Simulation summary

Crystal; Space group; System; Method; Remark; Result; measured
Nb2Pd9Sb; P4/mmm; neutral Sb-on-Pd antisite (SbPd) (site 1 of 4), relative to the pure elements, supercell of 24 atoms; MACE-MPA-0 (machine-learned potential); -; formation energy E_f 1.86 eV; -
SrCa2O3 (10-10); P-3m1; 6.0 Å thick film; LDA; -; surface energy per unit area 2.24 J m-2; -
α′-gallium(III) sulfide; Cc; -; r²SCAN; -; "a-axis lattice constant 11.23 Å; b-axis length 6.449 Å; c lattice constant 7.057 Å; density ρ 3.574 g/cm³; ⟨d_NN⟩ 2.247 Å; conventional-cell β 121.1 deg"; a = 11.121, b = 6.409, c = 7.012 Å (powder, synchrotron X-ray diffraction, on the paper's own axes), density = 3.77 g/cm³ (monoclinic, wurtzite superstructure)
ordered In3Te1.5Se0.5S2; P1; -; r²SCAN; -; "DOS near E_F (about ±0.4 eV) 0.215 states/eV per atom; mixing enthalpy with respect to C2/m In3Se2S2 and C2/m In3Te2S2 3.227 meV/atom"; -
V8Pt; -; (101)-cut slab, approx. thickness: 11 Å, orientation: {310} (parent cubic basis), substitution: Ta for outermost V; HSEsol; doubtful: this k-mesh is coarse for a metal; electron work function 3.91 eV; -
SnSi6C7; R3; -; LAK; -; "calculated widest band gap in the vicinity of the Fermi level 2.283 eV; calculated E_gap (HOMO-LUMO) 2.283 eV"; -
CaMg3Zn8; Cm; neutral Mg vacancy (VMg) (next to 4 Mg and 12 Zn), relative to the pure elements, supercell of 36 atoms; r²SCAN; -; formation energy E_f 1.00 eV; -
Nb2CrFe3; P63/mmc; (10-10) surface, 4.2 Å film; r²SCAN; doubtful; "DOS near E_F (about ±0.2 eV) 0.904 states/eV per atom; electron spin polarization in an energy window around E_F -57.75 %; maximum local spin moment 2.896 Bohr magnetons"; -
ErMn2Ge2; I4/mmm; (100) surface, 5.8 Å film; GGA-PBEsol; -; surface energy per unit area 1.86 J m-2; -
ScZr4N5 (110); I4/m; 5.1 Å thick film; HSE; doubtful; electron work function 2.20 eV; -
delta-Pd2Al3; -; vanadium incorporated on the Al sublattice (6-fold site), on 1 of 18 sublattice sites; HSE; -; "DOS near E_F (about ±0.4 eV) 0.228 states/eV per atom; electron spin polarization in an energy window around E_F 5.48 %; maximum local spin moment 2.310 Bohr magnetons"; -
Zr2TiSi2 (100); P4/mbm; 13.6 Å thick film; HSE; -; electron work function 3.41 eV; -
Sr2IrPt3Ge4; C222; La incorporated on the Sr sublattice (LaSr), on 1 of 6 sublattice sites; r²SCAN; -; DOS near E_F (about ±0.4 eV) 0.427 states/eV per atom; -
In3GaNAs3; Cm; -; GGA-PBEsol; -; cell volume per atom 23.2 Å³ per atom; -
NiRu8; I4/mmm; -; PET-OMat-S (machine-learned potential); -; "polycrystalline shear modulus in the Voigt-Reuss-Hill approximation 161.1 GPa; aggregate Young's modulus Y (VRH) 404.6 GPa; second-order elastic constant C11 519.9 GPa; second-order elastic constant C12 105.4 GPa; second-order elastic constant C13 203.9 GPa; second-order elastic constant C33 423.8 GPa"; -
Hf4VN4 (100); I4/m; 10.3 Å thick film; PBEsol+DMFT; -; "maximum long-time d-shell magnetic moment in the paramagnetic phase 0.821 Bohr magnetons; largest instantaneous d-electron local moment 1.979 Bohr magnetons; quasiparticle mass renormalization 1.496"; -
Cd3PCl3; Pm; Al incorporated on the Cd sublattice (AlCd) (site 2 of 3), on 1 of 12 sublattice sites; GGA-PBEsol; -; substitutional energy 0.03 eV; -
AgCuIn4; Fmmm; neutral Ag self-interstitial (Ag(i)), 24-atom supercell; HSE; doubtful; DOS near E_F (about ±0.4 eV) 0.255 states/eV per atom; -
Sc5O2; P-1; neutral O vacancy, 28-atom cell; GGA-PBEsol; -; DOS near E_F (about ±0.4 eV) 1.109 states/eV per atom; -
NbW4Mo2 (010); Fmm2; 8.9 Å thick film; HISS; -; DOS near E_F (about ±0.2 eV) 0.551 states/eV per atom; -
Cu2CdSiSe4; I-42m; Sb incorporated on the Se sublattice (SbSe), on 1 of 16 sublattice sites; HSE; doubtful: it includes the strain energy of another functional's geometry; substitutional energy 2.06 eV; -
RuAl2; I4/mmm; -; GGA-PBEsol; doubtful: it relaxed to a cell whose proportions differ from the given one's by over 8%; cell volume per atom 13.7 Å³ per atom; -
BeAg2SnS4 (100); I-42m; 5.2 Å thick film; HSE; -; valence band maximum below the vacuum level 5.98 eV; -
BeZnS2 (010); Pmn2_1; 21.7 Å thick film; GGA-PBEsol; -; valence band maximum below the vacuum level 5.98 eV; -
γ-Ba4Ta2O9; P6_3/m; -; r2SCAN+SOC; -; "calculated widest band gap in the vicinity of the Fermi level 4.576 eV; calculated E_gap (HOMO-LUMO) 4.576 eV"; -
Hf4ZrSc3Al12; P1; -; vdW-DF3-opt2; doubtful: it includes the strain energy of another functional's geometry; mixing enthalpy with respect to C2 HfZrAl3 and C2 HfScAl3 4.640 meV/atom; -
Mo4Co3NiGe4; Pm; -; r²SCAN; -; "DOS near E_F (about ±0.4 eV) 0.842 states/eV per atom; mixing enthalpy with respect to Pnma MoCoGe and Pnma MoNiGe 6.494 meV/atom"; -
CdSr3CaO5; Cm; -; GGA-PBEsol; doubtful; hole conductivity effective mass (directional harmonic mean) 1.204 m0; -
In2Al5Sb7; I-4m2; Cd substituting for Al (site 3 of 3), 1 in 10; LDA; doubtful: it includes the strain energy of another functional's geometry; substitutional energy 0.71 eV; -
ScHf2Si2 (100); P4/mbm; 10.5 Å thick film; GGA-PBEsol; -; surface energy per unit area 2.30 J m-2; -
BaSr2RhO5 (100); Immm; 3.8 Å thick film; r²SCAN; -; calculated band gap E_g 0.19 eV; -
yttrium fluoroselenide (100); P4/nmm; 11.5 Å thick film; HSE; -; surface energy per unit area 0.65 J m-2; -